Simulation summary

PBEsol+DMFT at 600 K with a fixed double counting, paramagnetic gives Mn2Co2Al7 (C2/m, #12) a gap in the paramagnetic DMFT spectral function of 0.0 eV, a maximum DMFT instantaneous local moment √⟨m_z²⟩ of 2.46 Bohr magnetons and a max. long-lived local moment m_z (DMFT, PM phase) of 1.69 Bohr magnetons.
PBEsol+DMFT at 600 K with a fixed double counting, paramagnetic predicts that Mn5Ga6 (C2/m, #12) has a gap in the paramagnetic DMFT spectral function of 0.0 eV, a maximum DMFT instantaneous local moment √⟨m_z²⟩ of 3.32 Bohr magnetons and a max. long-lived local moment m_z (DMFT, PM phase) of 3.08 Bohr magnetons.
PBEsol+DMFT at 600 K with a fixed double counting, paramagnetic predicts that Fe8Co2Si (C2/m, #12) has a gap in the paramagnetic DMFT spectral function of 0.0 eV, a maximum DMFT instantaneous local moment √⟨m_z²⟩ of 2.55 Bohr magnetons and a max. long-lived local moment m_z (DMFT, PM phase) of 2.19 Bohr magnetons.
PBEsol+DMFT at 600 K with a fixed double counting, paramagnetic predicts that Ni3Cu13 (Im-3m) (double counting: fixed, bands: pbesol, kelvin: 600) has a gap in the paramagnetic DMFT spectral function of 0.0 eV, a m*/m_band (DMFT) of 1.26, a Sommerfeld constant per formula unit calculated within DMFT of 19.0 mJ/(mol K²), a max. long-lived local moment m_z (DMFT, PM phase) of 0.13 Bohr magnetons and a maximum DMFT instantaneous local moment √⟨m_z²⟩ of 0.96 Bohr magnetons.
PBEsol+DMFT at 600 K with no U on the anions, paramagnetic gives CaTi2O4 (Cmcm, #63) (double counting: following, bands: pbesol, kelvin: 600) a gap in the paramagnetic DMFT spectral function of 0.0 eV, a m*/m_band (DMFT) of 1.33, a Sommerfeld constant per formula unit calculated within DMFT of 7.5 mJ/(mol K²), a max. long-lived local moment m_z (DMFT, PM phase) of 0.18 Bohr magnetons and a maximum DMFT instantaneous local moment √⟨m_z²⟩ of 1.412 Bohr magnetons.
PBEsol+DMFT at 600 K with a fixed double counting, paramagnetic predicts that Fe2BeSi (I4/mmm) has a gap in the paramagnetic DMFT spectral function of 0.0 eV, a m*/m_band (DMFT) of 1.60, a Sommerfeld constant per formula unit calculated within DMFT of 17.2 mJ/(mol K²), a maximum DMFT instantaneous local moment √⟨m_z²⟩ of 1.68 Bohr magnetons and a max. long-lived local moment m_z (DMFT, PM phase) of 0.45 Bohr magnetons.
r2SCAN+DMFT at 600 K with a fixed double counting, paramagnetic gives V2NH (R-3m, #166) a gap in the paramagnetic DMFT spectral function of 0.0 eV, a m*/m_band (DMFT) of 1.30, a Sommerfeld constant per formula unit calculated within DMFT of 5.2 mJ/(mol K²), a maximum DMFT instantaneous local moment √⟨m_z²⟩ of 1.78 Bohr magnetons and a max. long-lived local moment m_z (DMFT, PM phase) of 0.20 Bohr magnetons.
r2SCAN+DMFT at 600 K with a fixed double counting, paramagnetic gives FeAl (P4/mmm) a gap in the paramagnetic DMFT spectral function of 0.0 eV. When FeAl (Pm-3m) is measured, the band gap is 0 eV (metallic, no gap).